First-principles data

1. ferroelectric orthorhombic zirconium(IV) oxide, -1.5% isotropic strain within the (001) plane: DFT (PBEsol) energy relative to the unstrained cell 7.707 meV/atom, mean in-plane stress, positive in tension -7.071 GPa
2. Pb8S2Se3Te3 (space group Pmm2), -1% uniaxial strain along [001]: DFT (PBE) (remark: doubtful) mean electron mass 0.84 electron masses
3. Ge5C3 (space group P3m1): LAK density of states within about 0.2 eV of the Fermi level 0.184 states/eV per atom
4. rock-salt LiCl (space group Fm-3m), at 4.5 GPa: GW (G₀W₀@PBE) theoretical smallest direct gap 9.742 eV [lab value: LiCl (rock salt, Fm-3m) at ambient pressure: band gap 9.4 eV (mostly low-temperature values)]
5. CuGaOTe (space group R3m), at a pressure of 2 GPa: DFT (LDA) theoretical band gap 0.00 eV
6. In2GaPAs2 (space group Imm2): DFT (r2SCAN) theoretical smallest direct gap 0.247 eV
7. LiCaP (space group P-62m): r²SCAN+rVV10 theoretical band gap 1.73 eV
8. AgScF4 (space group R-3m), in the unit cell of NaScF4: DFT (PBE) (remark: doubtful) hole mass (harmonic mean over directions) 3.487 m_e
9. Pb2Ge2C (space group Cm): PET-OMAD-S (machine-learned potential) lowest optical phonon at the zone centre (negative if imaginary) 19.54 cm⁻¹
10. 4H-carborundum (space group P6_3mc), initial space group P63mc, form 2: GFN1-xTB (tight binding) volume 11.3 Å³ per atom [lab value: SiC (R3m): volume 10.33 Å³/atom (diffraction)]
11. wurtzite ZnS (space group P63mc), +1.5% uniaxial strain along [1-100]: DFT (PBE) volume 20.3 Å³ per atom [lab value: unstrained ZnS (P63mc): volume 19.81 Å³/atom (diffraction)]
12. Fe5Co2 (space group Fmmm), +2.4% biaxial strain parallel to (001), zero out-of-plane strain: DFT (PBEsol) (remark: doubtful) density of states within about 0.2 eV of the Fermi level 0.734 states/eV per atom, energy relative to the unstrained cell 15.93 meV/atom
13. In2PSb (space group P3m1), +1.5% uniaxial strain along [0001], other dimensions held: DFT (PBE) (remark: without LO-TO splitting) top optical phonon 269 cm⁻¹
14. ordered In0.5Al0.5N (space group P3m1), -2% isotropic strain within the (10-10) plane: DFT (LDA) energy relative to the unstrained cell 10.28 meV/atom, mean in-plane stress, positive in tension -6.607 GPa
15. Cd3Ga2SnO8 (space group Cm), -2% isotropic strain within the (100) plane: MACE-MPA-0 (machine-learned potential) energy relative to the unstrained cell 6.654 meV/atom, mean in-plane stress, positive in tension -4.127 GPa
16. Rb3CsCl3I (space group Pm-3m), +2% uniaxial strain along [110]: HSE06@PBE theoretical band gap 5.36 eV
17. Al4PAs2Sb (space group R3m): DFT (PBEsol) volume 23.8 Å³ per atom
18. MnBi (space group P63/mmc), -2.25% biaxial strain in the (11-20) plane: DFT (LDA) volume 19.8 Å³ per atom
19. HfZr2SnO8 (space group Amm2), -1% isotropic strain within the (010) plane: DFT (PBE) theoretical band gap 2.78 eV
20. ScInAl2N4 (space group Pm): DFT (PBEsol) density 4.460 g/cm³, mean distance to the nearest neighbour 1.944 Å, lattice constant a 5.389 Å, lattice constant b 3.296 Å, lattice constant c 5.655 Å, β of the conventional cell 90.06 °
21. vanadium(IV) telluride, ultrathin sheet, uniaxially strained in-plane by +0.75%, normal to a shortest lattice vector: PET-OMat-S (machine-learned potential) energy relative to the unstrained cell 0.275 meV/atom, uniaxial stress, positive in tension 0.323 N/m
22. Mo2RhNiAl4 (space group R-3m): WC density of states within about 0.2 eV of the Fermi level 1.116 states/eV per atom
23. Cu2SnSiO6 (space group R3): DFT (PBEsol) largest spin moment on one atom 0.655 μB
24. SbNbP2Cl2 (space group P3m1): SevenNet-l3i5 (machine-learned potential) (remark: doubtful: it includes the strain energy of another functional's geometry) energy of formation -0.31 eV per atom